Computed values

ZrTa7C8 (P2/m), at 2.5 GPa; PET-OMAD-S (machine-learned potential); volume: 11.0 Å³ per atom
AlB5N6 (Amm2); PBE+D3(BJ); volume: 9.8 Å³ per atom
YBi2O4Cl (P4/mmm), uniaxially strained by +0.75% along [001]; GGA-PBE; volume: 17.3 Å³ per atom; vs lab value: unstrained YBi2O4Cl (P4/mmm): volume = 16.46 Å³/atom (diffraction)
GaInAsBi (P3m1); MACE-MPA-0 (machine-learned potential); volume: 31.5 Å³ per atom
Si4CSn3 (Pm); GGA-PBEsol; volume: 21.6 Å³ per atom
W5MoN6 (P-6m2), at 20 GPa; GGA-PBE; volume: 9.9 Å³ per atom
ordered Sr0.5Ca1.5ZnN2 (Amm2), +1.5% biaxial strain parallel to (001); GGA-PBEsol; volume: 16.9 Å³ per atom
ordered Zr0.5Ti0.5O2 (Pmma), uniaxially strained by -1.5% along [010]; rigid-ion Morse (force field); volume: 12.9 Å³ per atom
Pb2Si6C7Ge (P3m1), -2.4% biaxial strain parallel to (0001); LDA; volume: 12.6 Å³ per atom
ZnSn3O4 (P4mm), at 3 GPa; PET-OMAD-S+D3(BJ) (machine-learned potential); volume: 14.7 Å³ per atom
Al2GeSiO7 (Cm), -0.5% biaxial strain in the (001) plane; rigid-ion Morse (force field); volume: 10.2 Å³ per atom
Sr3Ru2SnO9 (Cmmm), -1.5% biaxial strain parallel to (001); GGA-PBE; volume: 12.7 Å³ per atom
ordered Sc0.4In0.2Al0.4N (C2/m), -1% biaxial strain parallel to (010); PET-OMat-S (machine-learned potential); volume: 10.5 Å³ per atom
TaWCP (P3m1); GGA-PBE; volume: 16.2 Å³ per atom
GeC5 (P3m1), -1.2% biaxial strain parallel to (0001); GFN1-xTB (tight binding); volume: 7.4 Å³ per atom
MgPbO2 (Amm2), -0.5% biaxial strain parallel to (010); PET-OMAD-S (machine-learned potential); volume: 14.1 Å³ per atom
YReIr2Si2 (Cmmm); PET-OMat-S (machine-learned potential); volume: 16.6 Å³ per atom
ScGaAl6N8 (C2/m), -1.5% biaxial strain in the (100) plane; PET-OMat-S (machine-learned potential); volume: 8.9 Å³ per atom
NbWSSe3 (P3m1), +2% biaxial strain in the (0001) plane; PBE+D3(BJ); volume: 20.5 Å³ per atom
Hf2Nb3N5 (R-3m), at 10 GPa; PET-MAD-S 1.6 (machine-learned potential); volume: 10.8 Å³ per atom
Ge3Si (P3m1); GFN1-xTB (tight binding); volume: 23.7 Å³ per atom
ordered Sn0.125Si0.875 (P-43m), +1% biaxial strain parallel to (001); revPBE; volume: 22.7 Å³ per atom
SbVC2 (P63mc); PBE+D3(BJ); volume: 16.0 Å³ per atom
4H diamond (C) (P63/mmc), uniaxially strained by +0.8% along [0001]; Tersoff (force field); volume: 5.7 Å³ per atom; vs lab value: unstrained C (Fd-3m): volume = 5.67 Å³/atom (293 K, diffraction)